Calculated properties

Ruddlesden-Popper dibarium stannate (No. 139)
functional: DFT-PBEsol
volume: 16.2 Å³/atom
experiment: volume = 16.17 Å³/atom (diffraction)

ScSb3Se6 (No. 160)
functional: r²SCAN+D3(BJ)
volume: 26.3 Å³/atom

Ca2IrRhN2 (No. 47)
functional: DFT-PBEsol
volume: 15.7 Å³/atom

CdMg3S3Se (Pmm2)
functional: DFT-r2SCAN
volume: 24.2 Å³/atom

Rb2CuAgZn2Se4 (No. 12), -0.8% uniaxial strain along [100]
functional: DFT-PBEsol
volume: 25.8 Å³/atom

Mg3Zn2O5 (No. 166), -0.8% biaxial strain in the (0001) plane
functional: GAM
volume: 9.9 Å³/atom

RbKMg2Sb2 (No. 99)
functional: DFT-r2SCAN
volume: 33.2 Å³/atom

ScPdCdZn (F-43m)
functional: MACE-MPA-0 (machine-learned potential)
volume: 17.9 Å³/atom

Ba2CoGa (No. 160), -0.5% uniaxial strain along [11-20]
functional: DFT-PBEsol
volume: 33.1 Å³/atom

SrNiF6 (No. 166), at 4 GPa
functional: DFT-r2SCAN
volume: 11.5 Å³/atom
experiment: SrNiF6 (R-3m) at ambient pressure: volume = 12.02 Å³/atom (diffraction)

Ga2PBi (No. 156)
functional: MS-PBEl
volume: 26.1 Å³/atom

Bi5SbWO12 (P1), +3% biaxial strain in the (010) plane
functional: DFT-r2SCAN
volume: 16.2 Å³/atom

MgZrIrNi (No. 216)
functional: optB86b-vdW
volume: 15.8 Å³/atom

Sc3HfGa2C2 (No. 156)
functional: SevenNet-l3i5 (machine-learned potential)
volume: 17.1 Å³/atom

InPO4 (indium orthophosphate) (No. 82)
functional: DFT-PBEsol
volume: 17.2 Å³/atom
experiment: InPO4 (Cmcm): volume = 11.75 Å³/atom (diffraction)

AgZnGe (F-43m)
functional: DFT-PBEsol
volume: 18.5 Å³/atom